## BaSrLaTaO6 (Cm)
DFT-PBEsol results
mean atomic volume: 15.4 Å³/atom

## PdNi2Al3 (P4/mmm)
DFT (r2SCAN) results
mean atomic volume: 12.6 Å³/atom

## HgZnSTe (I2_12_12_1), -0.75% uniaxial strain parallel to [001]
DFT (LDA) results
mean atomic volume: 25.6 Å³/atom

## CsBaSb (P4/nmm)
PET-OMat-S+D3(BJ) (machine-learned potential) results
mean atomic volume: 51.2 Å³/atom

## SbN9 (R-3), at 8 GPa
HSE06+D3(BJ) results
mean atomic volume: 11.6 Å³/atom

## InGaNAs (Pmn2_1)
hybrid DFT (HSE06) results
mean atomic volume: 18.7 Å³/atom

## FeAl2 (Fmmm)
PET-OMat-S (machine-learned potential) results
mean atomic volume: 15.1 Å³/atom

## HfGeO4 (Pmmm)
DFT (LDA) results
mean atomic volume: 10.9 Å³/atom
measured: HfGeO4 (I41/a): volume = 10.34 Å³/atom (diffraction)

## Cd2ZrN2 (P-3m1)
DFT-PBEsol results
mean atomic volume: 14.5 Å³/atom

## GaAl3Sb3As (Pmm2), (100) biaxial strain, ε = +0.75%
hybrid DFT (HSE06) results
mean atomic volume: 27.9 Å³/atom

## Ta2AlCo5 (C222), -1.2% uniaxial strain parallel to [100]
MACE-MPA-0 (machine-learned potential) results
mean atomic volume: 12.6 Å³/atom

## Y2LuAlO (P4/mmm), at 15 GPa
DFT (r2SCAN) results
mean atomic volume: 18.0 Å³/atom

## Sc3AlO6 (P-3m1)
DFT-PBEsol results
mean atomic volume: 11.6 Å³/atom

## La6Al2O (Fm-3m), +1.5% uniaxial strain parallel to [110]
r2SCAN+SOC results
mean atomic volume: 29.1 Å³/atom

## BeMgCd2Te4 (P-42m), (001) biaxial strain, ε = -1.6%
PET-OMAD-S (machine-learned potential) results
mean atomic volume: 30.2 Å³/atom

## D022 TaNi3 (I4/mmm)
SevenNet-l3i5 (machine-learned potential) results
mean atomic volume: 12.4 Å³/atom
measured: volume = 12.26 Å³/atom (diffraction)